First-principles data

B3LYP run on Sn₂SrPbO₆ (#123) finished: calculated energy gap = 2.89 eV
PBE+D3 run on ceria (CeO2) (Fm-3m), +1% biaxial strain in the (001) plane, other dimensions held finished: calculated energy gap = 1.80 eV; vs experiment: unstrained CeO2 (fluorite, Fm-3m): band gap = 3.2 eV (single crystal, UV-visible absorption)
LDA run on WO3 (Pm-3m), -2% biaxial strain in the (110) plane finished: calculated energy gap = 0.49 eV; vs experiment: unstrained WO3 (P21/c): band gap = 2.62 eV
PBE0@PBE run on Zn₆MgO₇ (#12) finished: calculated energy gap = 3.77 eV